DFT results

When SnSe2 (P-3m1) is measured, the band gap is 1.0 eV (1T layered hexagonal (trigonal), optical absorption).
Task: estimate the HSE06 result for 1T-SnSe2 (space group P-3m1).
Answer: computed band gap Eg 0.98 eV

Q: What does PBE give for NbMoN2 (space group P63/mmc) (-3% biaxial strain in the (0001) plane)?
A: The (0001) out-of-plane strain is 1.423 %.

Q: What does PBE give for Ir3Hf (space group Pm-3m)?
A: The mean Fermi speed is 4.805 10⁵ m/s, the GH is 155.2 GPa, the Hill Young's modulus EH is 392.5 GPa, the stiffness matrix element C11 is 412.8 GPa, the stiffness matrix element C12 is 210.9 GPa and the stiffness matrix element C44 is 207.0 GPa.

Q: What does vdW-DF give for 2H-NbLiS2 (-3.6% [11-20] uniaxial strain)?
A: The computed band gap Eg is 0.79 eV.

Q: What does PBE give for Ge6SSe2Te3 (space group C2/m) (at 1.5 GPa)?
A: The longest center-to-vertex distance in the Se coordination polyhedron is 2.827 Å and the (V − V0)/V0 is -2.622 %.

Task: estimate the r²SCAN result for Cu2AgGe (space group Pm) (-1.5% [010] uniaxial strain).
Answer: electronic density of states near the Fermi level (within about 0.2 eV) 0.256 states/eV per atom and longitudinal stress in uniaxial tension (+) or compression (−) -1.011 GPa

Q: What does PBE give for NiPd2Pt5Si8 (space group Pm) (-1.2% [010] uniaxial strain)?
A: The a-axis length is 6.025 Å, the cell length b is 3.527 Å, the c lattice constant is 11.20 Å, the crystallographic density Dx is 10.27 g/cm^3, the average distance from each atom to its closest neighbor is 2.418 Å and the shortest Pt–neighbor distance in the first coordination shell is 2.373 Å.

In experiments on unstrained PbTiO3 (P4mm), the volume is 12.67 Å³/atom (158 K, diffraction).
Q: What does PBEsol give for macedonite (lead(II) titanate) ((110)-plane biaxial strain: +2%)?
A: The atomic volume is 13.1 A^3/atom.

Q: What does PBEsol give for CaSnGe2 (space group P4/mmm)?
A: The atomic volume is 21.6 A^3/atom.

Task: estimate the PBEsol result for Fe4CoPdNi2 (space group Amm2) (+3% biaxial strain in the (001) plane).
Answer: net magnetization 1.75 μB/atom

When unstrained HfO2 (phase not stated) is measured, the density is 10.108 g/cm³ (X-ray diffraction).
Task: estimate the PBE result for tetragonal hafnium(IV) oxide ((001)-plane biaxial strain: +0.75%).
Answer: a-axis length 3.616 Å, c lattice constant 5.213 Å, crystallographic density Dx 10.26 g/cm^3, average distance from each atom to its closest neighbor 2.071 Å, shortest O–neighbor distance in the first coordination shell 2.071 Å and longest center-to-vertex distance in the O coordination polyhedron 2.071 Å

Q: What does PBE give for NbAlPb2O6 (space group Pmm2)?
A: The computed band gap Eg is 1.36 eV.

Q: What does PBE+D3 give for ZnSiN2 (zinc silicon nitride) (space group R3m) (at 6 GPa)?
A: The computed minimum direct energy gap is 0.882 eV.

Task: estimate the PBE result for Al3CuNiCo (space group Pm) (-2.25% biaxial strain in (010), no Poisson relaxation).
Answer: electronic density of states near the Fermi level (within about 0.4 eV) 0.374 states/eV per atom, spin polarization near the Fermi level -6.24 % and highest spin moment of any atom 0.563 μ_B

Task: estimate the MACE-MPA-0 (machine-learned potential) result for BaSrHfZrO6 (space group P4/nmm).
Answer: formation enthalpy -3.44 eV/atom

Task: estimate the PBE result for ordered Sn0.5Si0.5O2 (space group Cc).
Answer: incompressibility 21 GPa